Computed values

Measurements on O2Sn (P42/mnm) find a band gap of 3.6 eV (n-type). PBE0@PBE gives rutile O₂Sn (P4₂/mnm, No. 136) (at 12 GPa) a theoretical energy gap of 4.09 eV. Experiment gives As3Ga4P (alloy, F-43m) a band gap of 1.72 eV (film, photoluminescence). PBE0@PBE predicts that As₃Ga₄P (Amm2, No. 38) (+3% (001) biaxial strain) has a theoretical energy gap of 1.74 eV. HSE06@PBE gives Ga₄SeTe₃ (P3m1, No. 156) (+1% [0001] uniaxial strain) a theoretical energy gap of 0.97 eV. DFT-PBE gives W2MoGeSi5 (Cm) (-2% uniaxial strain along [010]) a theoretical energy gap of 0.00 eV. DFT-HSE06 gives PbSe₂Zn (P6₃mc, No. 186) a theoretical energy gap of 1.05 eV. B3PW91 predicts that InN₂Sc (Pmn2₁, No. 31) has a theoretical energy gap of 2.88 eV. DFT-r2SCAN gives Al₇Au₄Ga (R3m, No. 160) a theoretical energy gap of 0.00 eV. As measured, N4Sn3 (Fd-3m) has a band gap of 1.6 eV (powder, soft X-ray absorption and emission spectroscopy). r²SCAN+D3(BJ) predicts that spinel N₄Sn₃ has a theoretical energy gap of 0.93 eV. HSE03 predicts that a two-dimensional structure of Br₄MgZn (fixed MgCdBr₄ cell) has a theoretical energy gap of 4.60 eV. DFT-PBEsol predicts that In₃O₆Sc (P3̄m1, No. 164) has a theoretical energy gap of 1.04 eV. Experimentally, MgO3Ti (R-3) has a band gap of 3.7 eV (298 K). DFT-PBE gives MgO₃Ti (Pm3̄m, No. 221) a theoretical energy gap of 1.58 eV. vdW-DF-cx gives In4Ga3AlN8 (P3m1) (-1% biaxial strain in the (11-20) plane) (remark: doubtful: the gap is so narrow that the bands may be crossed or inverted) a theoretical energy gap of 0.11 eV. DFT-PBEsol gives GeO₆Si₂ (C2, No. 5) a theoretical energy gap of 4.68 eV. When unstrained CaSe (NaCl structure, Fm-3m) is measured, the band gap is 3.85 eV (2 K, indirect, X-Gamma). DFT-PBEsol gives rock-salt CaSe (Fm-3m) (+2.4% uniaxial strain along [111], other dimensions held) a theoretical energy gap of 1.89 eV. DFT-r2SCAN predicts that Cd6Se5Te (Cm) (+2.25% biaxial strain in the (010) plane, other dimensions held) has a theoretical energy gap of 0.64 eV. When Se (P3121) is measured, the band gap is 1.74 eV (hexagonal, 300 K). DFT-PBE gives trigonal Se (P3₁21, No. 152) (remark: doubtful) a theoretical energy gap of 0.95 eV. PBE0@PBE gives C₆PbSi₅ (P3m1, No. 156) a theoretical energy gap of 1.71 eV. DFT-HSE06 gives FeLa₂LiO₆ (R3̄, No. 148) (remark: doubtful: the step to a band edge, which was taken from another method's bands, may not hold here) a theoretical energy gap of 2.58 eV. When GeMgN2 (Pna21) is measured, the band gap is 4.28 eV (film, optical transmittance). HSE06@PBE predicts that orthorhombic GeMgN₂ (-1.5% (001) biaxial strain) has a theoretical energy gap of 4.06 eV. DFT-PBE gives BiLuPd (F4̄3m, No. 216) (fixed LuNiBi cell) (remark: doubtful: the gap is so narrow that the bands may be crossed or inverted) a theoretical energy gap of 0.02 eV. DFT-PBE predicts that AgCuIn (I4mm, No. 107) has a theoretical energy gap of 0.00 eV. DFT-r2SCAN gives O₈Si₃Ti (Immm, No. 71) a theoretical energy gap of 2.25 eV. Experimentally, Ba2O6TiZr (alloy, Pm-3m) has a band gap of 3.3 eV (diffuse reflectance). DFT-r2SCAN predicts that Ba₂O₆TiZr (P4/mmm, No. 123) has a theoretical energy gap of 2.64 eV. HSE06@PBE predicts that GeO₄Si (I4₁md, No. 109) (+2% [001] uniaxial strain) has a theoretical energy gap of 4.78 eV. Measurements on unstrained SiO2 (quartz, P3121) find a band gap of 9.0 eV (approximate). HSE06@PBE gives α-quartz SiO2 (P3221) (+3.6% biaxial strain in the (0001) plane, other dimensions held) a theoretical energy gap of 7.44 eV. DFT-PBE gives AlGaInN₃ (Cc, No. 9) (+1.6% [010] uniaxial strain) a theoretical energy gap of 1.51 eV. Experiment gives Te2W (1T', 6-layer polytype) a band gap of 0.06 eV (quantum spin Hall monolayer on bilayer graphene/6H-SiC, scanning tunneling spectroscopy). optB88-vdW predicts that 2H-Te₂W has a theoretical energy gap of 0.85 eV. LDA (VWN) gives Al₅GaN₆ (P4/mmm, No. 123) a theoretical energy gap of 2.58 eV. DFT-PBEsol gives TiTaNb4N6 (P3m1) a theoretical energy gap of 0.00 eV. DFT-PBEsol predicts that K₃NbO₈ (I4̄2m, No. 121) has a theoretical energy gap of 2.79 eV. PW91 gives GeHfO₄ (P4̄m2, No. 115) a theoretical energy gap of 0.87 eV. rVV10 gives AuInPd₆ (P4/mmm, No. 123) a theoretical energy gap of 0.00 eV.